Calculated properties

Q: What does r2SCAN+rVV10 give for silver chloroplatinate in #225?
A: The formation energy per atom is -0.6 eV atom⁻¹.

Task: estimate the a Pourbaix diagram (r2SCAN+rVV10, with tabulated energies of ions and oxides) result for ZnIn2Se4 in I-4.
Answer: max. dissolved or volatilized atom fraction (O and H not counted, pH 1, E = −0.7 to 0.7 V) 100 %, volume ratio of oxygen-containing solid products to the parent phase at its least stable potential between −0.7 and 0.7 V at pH 1 0.0 and maximum Pourbaix decomposition energy at pH 1 from −0.7 to 0.7 V 0.81 eV atom⁻¹